With r2SCAN+rVV10, we obtain for Cu<sub>3</sub>CdSbS<sub>5</sub> (P3) a cell volume per atom of 20.2 Å³/atom. With r2SCAN+rVV10, we obtain for Sn2IrO6 (P21/c) a mass density of 8.40 g/cm³, a decomposition energy ΔE<sub>d</sub> (compound minus competing phases) of 41 meV per atom and an atomization energy per atom of 5.10 eV atom⁻¹. Calculations on CoPd<sub>2</sub>ZrO<sub>6</sub> (Imma) with r2SCAN+U yield an E<sub>f</sub> of -1.57 eV atom⁻¹. Calculations on LuMnSiO5 (C2/c) with HSE06 hybrid DFT yield a mean altermagnetic spin-splitting energy calculated with the HSE06 hybrid functional of 0.078 eV. With r2SCAN+rVV10, we obtain for BaCuScTe<sub>3</sub> (Cmcm) an E<sub>f</sub> of -1.37 eV atom⁻¹. With r2SCAN meta-GGA, we obtain for NbMnC<sub>2</sub> (R-3m) (remark: the magnetic order is undecided) a net spin moment of 0.56 μB per atom. With r2SCAN+rVV10, we obtain for Mn2VTe5 (P-1) a cell volume per atom of 25.8 Å³/atom. With r2SCAN meta-GGA, we obtain for Li3NbO4 (I-43m) a cell volume per atom of 9.2 Å³/atom. When it is measured, the volume is 9.30 Å³/atom (295 K, diffraction). Calculations on HgGa<sub>6</sub>GeAs<sub>8</sub> (F-43m) with r2SCAN meta-GGA yield a calculated electronic band gap of 0.00 eV. Calculations on TiV2O6 (C2/m) with r2SCAN+U yield a cell volume per atom of 11.6 Å³/atom. Calculations on BaNi<sub>2</sub>Fe<sub>2</sub>N<sub>4</sub> (P2) with r2SCAN meta-GGA yield an E<sub>f</sub> of -0.25 eV atom⁻¹. With DFT-LDA, we obtain for YPtGe (Pnma) a mass density of 10.69 g/cm³, a decomposition energy ΔE<sub>d</sub> (compound minus competing phases) of -83 meV per atom and a Fermi-level density of states of 0.43 per eV per atom. Calculations on FeVS<sub>2</sub> (C2/c) with r2SCAN+rVV10 yield a shear modulus G of 58 GPa and an elastic modulus of 146 GPa. With r2SCAN meta-GGA, we obtain for Ba4Zn3Fe2Si3O16 (P21) an E<sub>f</sub> of -2.63 eV atom⁻¹. With r2SCAN+rVV10, we obtain for Ca<sub>4</sub>AuSb<sub>3</sub> (C2/c) a cell volume per atom of 31.9 Å³/atom. Calculations on iron orthotantalate (I4<sub>1</sub>/a) with HSE06 hybrid DFT yield a calculated E<sub>g</sub>^dir of 3.56 eV. With r2SCAN meta-GGA, we obtain for Ni3Ta7O19 (P63/m) a cell volume per atom of 11.7 Å³/atom. With r2SCAN meta-GGA, we obtain for RaBiO3 (I4/m) an E<sub>f</sub> of -1.94 eV atom⁻¹. With r2SCAN meta-GGA, we obtain for antiperovskite MgCo<sub>3</sub>C an E<sub>f</sub> of 0.05 eV atom⁻¹. Calculations on NaSn<sub>2</sub>As<sub>2</sub> (R-3m) with rev-vdW-DF2 yield an E<sub>f</sub> of -0.28 eV atom⁻¹. With r2SCAN+rVV10, we obtain for MnInAlSe<sub>4</sub> (I-4) a net spin moment of 0.00 μB per atom. Calculations on NbCr<sub>3</sub>C<sub>3</sub> (R3m) with r2SCAN meta-GGA yield a bulk modulus B of 178 GPa. With r2SCAN meta-GGA, we obtain for K3OsNb2O6(BO3)2 (Pmm2) a highest magnetic moment on any atom of 1.02 μB, a μ<sub>0M</sub> of 0.00 T and an energy change from FM to the most stable non-FM ordering of -198 meV per magnetic atom. With r2SCAN meta-GGA, we obtain for Ba<sub>2</sub>RuO<sub>6</sub> (Cm) a highest magnetic moment on any atom of 1.17 μB, a μ<sub>0M</sub> of 0.26 T, a magnitude of the spin polarisation P at the Fermi energy of 72 % and an energy change from FM to the most stable non-FM ordering of 8 meV per magnetic atom.